DFT results

When low-temperature 2H-BaMnO3 is calculated with DFT (r2SCAN), the maximum local moment m_max is 2.39 μ_B, the saturation magnetisation μ_0M_s is 0.00 T and the energy advantage of parallel spin alignment over the best alternative arrangement is -153 meV per magnetic atom. As measured, it has an ordered moment of 1.31 μB (for Mn, at 1.7 K, by neutron diffraction, on a powder).